DFT (PBEsol) gives the neutral H_i defect in Pb5 S4 Se3 Sn2 [C2] (28-site supercell, all Δμ = 0 relative to the elemental phases) an energy of formation of 1.4 eV.
DFT (PBEsol) gives a neutral Ga-on-La antisite in LaGaO3 [Imma] (30-atom cell) a calculated largest Eg near the Fermi energy of 2.517 eV and a calculated occupied-unoccupied gap of 2.517 eV. In experiments on undoped LaGaO3 (Pnma), the band gap is 4.4 eV.
DFT (PBE) gives a sheet of MgSnIBr5 (remark: doubtful) an E_vac − E_VBM of 6.8 eV.
rev-vdW-DF2 predicts that TiHfCN [R3m] has a DOS within ~0.4 eV of EF of 0.300 states/eV per atom.
DFT (PBE) gives the N2 Ti1 Zr1(11-20) surface [R-3m] (7.8 Å thick film) a surface energy of 2.6 J m-2.
BLYP predicts that the Cd1 Pb1 S1 Se1(11-20) surface [R3m] (10.6 Å thick film) has a CBM depth below vacuum of 3.3 eV.
DFT-LDA predicts that the (110) surface of fluorite SrF2 [Fm-3m] (10.0 Å film) has a CBM depth below vacuum of 1.1 eV.
SevenNet-0 (machine-learned potential) gives Al1 As3 Ga2 [Imm2] an E_f of -0.4 eV atom⁻¹.
DFT (PBEsol) gives Ge substituting for Sb (site 2 of 5) in In2Ga4PSb5 [Pm] (1 in 10) a DOS within ~0.4 eV of EF of 0.152 states/eV per atom.
r²SCAN+rVV10 gives Ge5 Si1 Sn2 [R3m] a DOS within ~0.4 eV of EF of 0.061 states/eV per atom.
rev-vdW-DF2 predicts that the Ba1 Cd1 F1 Sb1(100) surface [P4/nmm] (7.0 Å thick film) has a CBM depth below vacuum of 3.0 eV.
revTPSS gives Ga2 Se1 Te1 [P63mc] an effective mass of electrons of 0.13 mₑ.
DFT (PBE) gives cubic RuSe2 a highest Γ-point phonon frequency of the simulation cell of 267.5 cm^-1.
DFT (PBE) predicts that Pb2 Si1 [Imm2] has a volume of 35 Å³ per atom.
PBE+D3(BJ) predicts that a 2D form of rhombohedral Bi2Se3 [R-3m] (3 monolayers) has a CBM depth below vacuum of 5.1 eV.
DFT (PBEsol) predicts that the neutral V_Mg defect (site 2 of 6) in Mg6 S3 Se1 Te2 [Pmm2] (24-site supercell, all Δμ = 0 relative to the elemental phases) has an energy of formation of 5.2 eV.
WC gives Ag3 Co1 [Pm-3m] (remark: doubtful) a DOS within ~0.4 eV of EF of 1.206 states/eV per atom and a spin polarization near EF of -77.46 %.
PBE+D3(BJ) predicts that Cl1 Mg2 P1 [P-6m2] has a directionally averaged hole effective mass (harmonic mean) of 0.650 mₑ.
MACE-MPA-0 (machine-learned potential) predicts that the In1 N1(110) surface [F-43m] (3.5 Å thick film) has a surface energy of 1.0 J m-2.
DFT-LDA predicts that N substituting for O (next to 2 Si) in GeSi3O8 [P-4] (1 in 16) has a net spin magnetic moment per cell of 1 μ_B and a largest single-site spin moment (m_max) of 0.291 μ_B.
DFT (PBEsol) predicts that a thin (110)-oriented layer of Al2 Co1 Cu1 (thickness ≈ 10 Å) has a net magnetization of 0.1 μ_B/atom.
DFT (PBE) predicts that the neutral V_In defect in Ag6 In1 Sn1 [P4/mmm] (32-site supercell, all Δμ = 0 relative to the elemental phases) (remark: doubtful: it includes the strain energy of another functional's geometry) has an energy of formation of 0.6 eV.
PBE+D3(BJ) predicts that the Ge_Ga defect (site 1 of 2) in Ga2 In2 Se3 Te1 [P3m1] (12.5% Ge doping) has a unit cell dimension a of 3.991 angstrom, a cell length c of 16.53 angstrom, a mean distance between the dopant and its 4 nearest neighbours of 2.633 angstrom and an atomic volume change ΔΩ/Ω0 of 0.801 %.
r²SCAN+D3(BJ) gives the Ga_Hg defect in Hg1 Mg1 S2 [P3m1] (25% Ga doping) a calculated largest Eg near the Fermi energy of 1.260 eV and a calculated occupied-unoccupied gap of 0.000 eV.